We ran HSE on HgSnS$_2$ (space group R-3m) and found that its calculated band gap is 0.00 eV. When ZrGeO$_4$ (space group Cmmm) is calculated with QSGW, the calculated band gap is 4.39 eV. When In$_5$AlP$_4$As$_2$ (space group P3m1) (lattice fixed to that of Ga$_5$AlP$_4$As$_2$) is calculated with TASK, the calculated band gap is 0.60 eV. We ran GGA-PBEsol on CaLa$_2$GeO (space group P4/mmm) (lattice fixed to that of CaLa$_2$SnO) and found that its calculated band gap is 0.00 eV. When CsLiI2 (space group P4/nmm) (-1.5% uniaxial strain along [001]) is calculated with GW (G0W0@r2SCAN), the calculated band gap is 5.76 eV. When Sn$_3$SeS$_2$ (space group C2/m) is calculated with GGA-PBEsol, the calculated band gap is 0.00 eV. In the lab, unstrained VO2 (phase not stated) shows an optical gap of 0.6 eV (semiconducting low-temperature phase, approximate, gradual absorption edge, optical absorption). When paramontroseite VO2 (space group Pnma) (+1% biaxial strain in the (001) plane) is calculated with HISS (remark: doubtful), the calculated band gap is 2.33 eV. When ordered ZnSe$_{0.5}$S$_{0.25}$Te$_{0.25}$ (space group Pm) is calculated with r2SCAN+D4, the calculated band gap is 1.23 eV. When As$_4$O$_7$ (space group P-1) is calculated with rVV10, the calculated band gap is 2.04 eV. When CsS (space group P-6m2) is calculated with HSE, the calculated band gap is 2.52 eV. Experimentally, unstrained MoTe2 (2H, P63/mmc) has a band gap of 1.0 eV (indirect, bulk). We ran HSE on 2H-MoTe2 (space group P63/mmc) (+1.5% shear strain between [1-100] and [0001]) and found that its calculated band gap is 1.16 eV. When GaBi$_3$Se$_3$Te$_3$ (space group Pm) is calculated with HSE, the calculated band gap is 0.63 eV. When ordered In$_{0.5}$Al$_{0.5}$P$_{0.5}$As$_{0.5}$ (space group P3m1) (+4.5% shear, axes [1-100] and [0001]) is calculated with HSE, the calculated band gap is 1.67 eV. Experimentally, In0.5Ga0.5N (alloy, wurtzite, P63mc) has a band gap of 1.75 eV (film, 295 K, optical absorption). We ran HSE12s on ordered In$_{0.5}$Ga$_{0.5}$N (space group R-3m) (under 6 GPa) and found that its calculated band gap is 2.07 eV. We ran r2SCAN0 on SrThCl$_6$ (space group R-3) and found that its calculated band gap is 7.78 eV. When Mg$_4$RhPd$_2$Au (space group R-3m) (ε_[0001] = -2%, uniaxial) is calculated with HISS+SOC, the calculated band gap is 0.00 eV. When InAl$_4$P$_3$Bi$_2$ (space group R3m) is calculated with SCAN (remark: doubtful: the gap is so narrow that the bands may be crossed or inverted), the calculated band gap is 0.03 eV. When ordered Sc$_{0.5}$In$_{0.25}$Al$_{0.25}$N (space group R-3m) is calculated with WC, the calculated band gap is 1.31 eV. We ran DD-RSH-CAM on HgCN2 (space group P21/c) (+1.2% uniaxial strain along [001]) and found that its calculated band gap is 4.05 eV. When HfTiS6 (space group Pm) is calculated with r2SCAN+D3(BJ), the calculated band gap is 0.86 eV. When ZrCu$_5$P (space group P4/mmm) (lattice fixed to that of ZrIr$_5$P) is calculated with WC, the calculated band gap is 0.00 eV. We ran r2SCAN0 on ordered Cd$_{0.75}$Hg$_{0.25}$Se (space group R3m) and found that its calculated band gap is 1.75 eV. When Ga2Sc2AlN5 (space group R3m) (at 6 GPa) is calculated with r²SCAN, the calculated band gap is 1.14 eV. In the lab, unstrained GaTe (C2/m) shows a band gap of 1.66 eV (298 K). When rock-salt GaTe (space group Fm-3m) (-3% uniaxial strain along [111], other dimensions held) is calculated with DFT-LDA, the calculated band gap is 0.00 eV.